Computed values

Q: What does DFT-r2SCAN give for ScMnPt₂ [I4/mmm, tetragonal]?
A: The ρ_calc is 12.62 g/cc, the average nearest-neighbour interatomic distance is 2.787 Å, the lattice constant a is 4.182 Å, the c lattice constant is 7.372 Å and the mean bond length between the Sc site and its 12 nearest neighbours is 2.844 Å.

Q: What does DFT-r2SCAN give for Y₃GaN [Pm-3m, cubic] (uniaxially strained by +1.6% along [001], zero transverse strain)?
A: The density of states within about 0.2 eV of the Fermi energy is 0.376 states/eV per atom, the Drude plasma energy ħω_p averaged over directions is 3.216 eV, the Drude ħω_p (ab-plane component) is 3.191 eV, the intraband plasma frequency ωp (E ∥ c) is 3.267 eV, the bulk resistivity × MFP, directional mean is 22.59 10⁻¹⁶ Ω m² and the (ρλ)_ab is 22.93 10⁻¹⁶ Ω m².

Task: estimate the DFT-PBEsol result for CsRbH₂ [R3m, rhombohedral].
Answer: enthalpy of formation -0.18 eV per atom

Q: What does revPBE0 give for LiIrSe₂ [R-3m, rhombohedral] (-1.5% biaxial strain parallel to (11-20))?
A: The computed electronic band gap is 2.34 eV.

Q: What does DFT-PBEsol give for Ga₅P₂Sb₃ [I-4m2, tetragonal] (with the lattice vectors of Al₅P₂Sb₃) (remark: without LO-TO splitting)?
A: The highest Γ-point phonon frequency is 324 cm⁻¹.

Task: estimate the DFT-HSE06 result for In₂Al₃As₃P₂ [R3m, rhombohedral].
Answer: minimum optical phonon frequency ω_min at the Γ point (imaginary modes negative) 44.00 cm⁻¹

Q: What does DFT-HSE06 give for CSi₃ [Pmmn, orthorhombic] (remark: without LO-TO splitting)?
A: The highest Γ-point phonon frequency is 825 cm⁻¹.

Q: What does WC give for Ca₃Zn₂Ga [P4/mmm, tetragonal]?
A: The density of states within about 0.2 eV of the Fermi energy is 0.509 states/eV per atom, the shear modulus (VRH average) is 27.60 GPa, the E_Hill is 67.67 GPa, the C11 is 56.87 GPa, the C12 is 34.07 GPa and the C13 is 30.38 GPa.

Q: What does DFT-r2SCAN give for GaAlN₂ [R-3m, rhombohedral] (under 1.5 GPa)?
A: The mean atomic volume is 8.8 A^3/atom.

Q: What does CAM-B3LYP give for BeAg2TiSe4 [I-4] (at 1 GPa)?
A: The mean atomic volume is 23.4 A^3/atom.

Task: estimate the HISS result for WNi₃ [Pm-3n, cubic].
Answer: mean atomic volume 11.5 A^3/atom

Q: What does DFT-HSE06 give for PdCu₆Zn [P4/mmm, tetragonal] (remark: doubtful: it includes the strain energy of another functional's geometry)?
A: The enthalpy of formation is -0.11 eV per atom.

Q: What does DFT-r2SCAN give for Ba2Cu3AgO4 [C2/m]?
A: The minimum optical phonon frequency ω_min at the Γ point (imaginary modes negative) is 26.91 cm⁻¹, the mean electronic dielectric constant ε∞ is 5.498 and the long-wavelength refractive index n∞ averaged over polarisation directions is 2.345.

Q: What does SevenNet-l3i5 (machine-learned potential) give for MoCo₂Au₂ [P-3m1, trigonal]?
A: The minimum optical phonon frequency ω_min at the Γ point (imaginary modes negative) is -65.58 cm⁻¹.

Q: What does PBEsol+DMFT give for In2MnMgF6 [Fm-3m]?
A: The largest paramagnetic-state d-shell local moment at long times is 4.914 Bohr magnetons and the maximum equal-time d-shell moment is 4.922 Bohr magnetons.

Q: What does DFT-PBEsol give for IrPdSi [F-43m]?
A: The C44 is 59.29 GPa, the Poisson's ratio (Voigt–Reuss–Hill average) is 0.339, the isotropic aggregate VP is 5.298 km s⁻¹, the shear sound speed (polycrystalline) is 2.617 km s⁻¹ and the elastic Debye temperature θD is 357.1 K.

Q: What does DFT-HSE06 give for SrCaAuBi [F-43m, cubic]?
A: The computed electronic band gap is 0.42 eV.

Q: What does DFT-r2SCAN give for Ta₃NbCo₄Ge₄ [P-43m, cubic] (ε_[110] = +1%, uniaxial)?
A: The energy difference ΔE with respect to the unstrained lattice is 1.351 meV atom⁻¹ and the axial stress under uniaxial loading (tensile positive) is 2.856 GPa.

Q: What does HSE06+D3(BJ) give for WV₃S₈ [P-6m2, hexagonal]?
A: The net spin moment is 0.25 μB per atom.

Task: estimate the GW (G0W0@HSE06) result for chalcopyrite ZnGeAs2 [I-42d] (+1.2% biaxial strain in the (110) plane).
Answer: computed electronic band gap 1.19 eV
In experiments on unstrained ZnGeAs2 (chalcopyrite, I-42d), the band gap is 1.15 eV (at Γ).

Q: What does DFT-r2SCAN give for Ag₃TaTe₄ [P-43m, cubic]?
A: The direction-averaged hole mass mh (harmonic mean) is 0.484 mₑ.

Task: estimate the MACE-MPA-0 (machine-learned potential) result for Ta₃MoSi₂C₂ [P3m1, trigonal].
Answer: enthalpy of formation -0.45 eV per atom

Q: What does rVV10 give for Sb₄Se₄Br₃Cl [Cm, monoclinic]?
A: The minimum optical phonon frequency ω_min at the Γ point (imaginary modes negative) is 23.63 cm⁻¹.

Q: What does TM give for ScBN₂ [R3m, rhombohedral]?
A: The mean atomic volume is 9.9 A^3/atom.

Task: estimate the DFT-r2SCAN result for TiHfZn₄ [F-43m, cubic] (with the lattice vectors of TiNbZn₄).
Answer: net spin moment 0.42 μB per atom

Q: What does DFT-HSE06 give for BaNb₂O₆ [C2/m, monoclinic] (ε_[001] = -1.6%, uniaxial)?
A: The computed smallest direct gap is 5.174 eV, the energy difference ΔE with respect to the unstrained lattice is 1.639 meV atom⁻¹ and the axial stress under uniaxial loading (tensile positive) is -2.138 GPa.
Experimentally, unstrained BaNb2O6 (C2221) has a band gap of 3.77 eV (powder, diffuse reflectance).

Task: estimate the r2SCAN+D4 result for Hg₂Be₄S₃Se₃ [P3m1, trigonal].
Answer: average electron effective mass 0.25 mₑ

Task: estimate the DFT-HSE06 result for HgBe4S5 [I-4m2].
Answer: enthalpy of formation -0.95 eV per atom

Q: What does DFT-PBEsol give for Au₃Pd₂In [P-6m2, hexagonal]?
A: The mean atomic volume is 16.8 A^3/atom.

Q: What does DFT-HSE06 give for CuO [P4₂/mmc, tetragonal] (ε_[001] = -2.4%, uniaxial)?
A: The computed electronic band gap is 0.00 eV.

Task: estimate the PET-MAD-S 1.6 (machine-learned potential) result for In₃PAsN [Imm2, orthorhombic].
Answer: incompressibility 79 GPa

Q: What does DFT-PBEsol give for NiPd₂Zn [Fm-3m, cubic]?
A: The incompressibility is 186 GPa.